Within LDA, InGa2N2As (Imm2) (remark: doubtful: it includes the strain energy of another functional's geometry) is found to have an E$_f$ of -0.21 eV per atom. AuIn3As2Te2 (P-4m2) (at 4 GPa) was studied in HISS, where its average volume per atom equals 28.5 Å3/atom. Within DD-RSH-CAM, Cd$_2$ZnSe$_3$ (Cc, monoclinic) is found to have a calculated band gap E$_g$ of 2.19 eV. Experiment gives Cd2ZnSe3 (alloy, P63mc) a band gap of 1.99 eV (295 K, photoluminescence). CsClF6 (R-3) (+1.6% biaxial strain in the (0001) plane) was studied in PBEsol (remark: without LO-TO splitting), where its top zone-centre optical mode equals 589 cm⁻¹. ordered Ba$_{0.5}$Sr$_{0.5}$As (P$\bar{6}$m2, hexagonal) was studied in LDA, where its average volume per atom equals 31.7 Å3/atom. Ga4N2PAs (P3m1) was studied in r2SCAN+SOC, where its average volume per atom equals 16.1 Å3/atom. Ti$_3$CuAl$_2$ (P3m1, trigonal) was studied in EAM (force field), where its average volume per atom equals 16.8 Å3/atom. Within r2SCAN, ordered Mg$_{0.75}$Zn$_{0.25}$Se (Amm2, orthorhombic) is found to have an E$_f$ of -1.30 eV per atom. Within HSE06, V$_3$Pd$_4$ (P6/mmm, hexagonal) is found to have a near-Fermi-level density of states (DOS, window half-width ≈ 0.2 eV) of 0.680 states/eV per atom. GaAl2As2Sb (Imm2) (+2.4% biaxial strain in the (010) plane) was studied in PBEsol+D3(BJ), where its average volume per atom equals 25.3 Å3/atom. MgHg$_2$SSe$_2$ (P3m1, trigonal) was studied in HSE06 (remark: doubtful: it includes the strain energy of another functional's geometry), where its E$_f$ equals -0.48 eV per atom. Within LDA, TiS$_2$ (P6$_3$mc, hexagonal) ((0001)-plane biaxial strain: +2.4%, cell clamped out of plane) is found to have a lowest optical phonon frequency at Γ (imaginary shown as negative) of 24.77 cm⁻¹.